| crystal | symmetry | system | functional | remark | result | observed |
|---|---|---|---|---|---|---|
| Sc3Co2 | C2/m | - | PBEsol | - | volume 17.2 Å³/atom | - |
| SrCu3Ga2 | Cmmm | - | r2SCAN | - | volume 16.8 Å³/atom | - |
| BaIn2Te4 | Cccm | - | r²SCAN+rVV10 | - | bulk modulus 24 GPa | - |
| Ni7Pd | Fm-3m | - | r2SCAN | - | density 9.60 g/cm³; energy above competing phases 41 meV/atom; cohesive energy 4.55 eV/atom; states at Fermi level 1.27 per eV per atom | - |
| Ca3Sn2O7 | Cmc21 | - | HSE06 | - | calculated least direct gap 4.52 eV; density 5.00 g/cm³ | - |
| rock-salt neodymium antimonide | - | - | r²SCAN+rVV10 | 4f moments left out | magnetic moment 0.00 μB/atom | saturation moment per atom 1.405 μB (single crystal, in a saturating field, 1.8 K, high-field magnetization) |
| NaNbO2 | P63/mmc | - | r²SCAN+rVV10 | - | calculated band gap 1.73 eV | - |
| TaRuBe4 | F-43m | - | r2SCAN | - | density 8.59 g/cm³; energy above competing phases -59 meV/atom; cohesive energy 5.36 eV/atom; states at Fermi level 0.27 per eV per atom | - |
| Rb3(CO3)F | R-3c | - | HSE06 | - | calculated band gap 5.39 eV | - |
| Hf2Zn | I4/mmm | (100) surface | r2SCAN | - | work function 3.66 eV | - |
| SrCu2Sn2 | C2/m | - | r2SCAN | - | formation energy -0.38 eV/atom | - |
| FeCoAs4 | P2/m | - | r2SCAN | - | bulk modulus 135 GPa | - |
| In2TeS4 | I4/m | - | r2SCAN | - | volume 26.7 Å³/atom | - |
| CoZn3 | P63/mmc | double counting: fixed, kelvin: 600 | r²SCAN+DMFT at 600 K with a fixed double counting | - | magnetic ions' share of the states at the poorer edge of the gap by DMFT, taken as 0 if there is no gap or a wide band sets it 0.00 % | - |
| Lu3Os3Ga8Sb | Pm-3m | - | r²SCAN0 | - | calculated band gap 0.00 eV | - |
| cubic SrSnO3 | Pm-3m | - | r2SCAN | - | bulk modulus 167 GPa | - |
| Zr3TaGa2N2(10-12) surface | P3m1 | - | r2SCAN | - | surface energy 1.72 J/m2 | - |
| Cu2NiO3 | Pmmn | - | r2SCAN | - | bulk modulus 130 GPa | - |
| ZnAlSbTe | P3m1 | - | r²SCAN+rVV10 | - | formation energy -0.37 eV/atom | - |
| Na3InZrSiO4(PO4)2 | Cc | - | r2SCAN | - | bulk modulus 88 GPa | - |
| Bi3ScO6 | R-3 | - | r2SCAN | - | bulk modulus 74 GPa | - |
| PbTi(BO3)2 | R-3 | - | r²SCAN+rVV10 | - | magnetic moment 0.00 μB/atom | - |
| Fe5Co6Al | Immm | - | r2SCAN | - | shear modulus 122 GPa; Young's modulus 304 GPa | - |
| NaAlS2 | I-42d | - | r2SCAN | - | density 2.10 g/cm³; energy above competing phases -56 meV/atom; cohesive energy 4.07 eV/atom | - |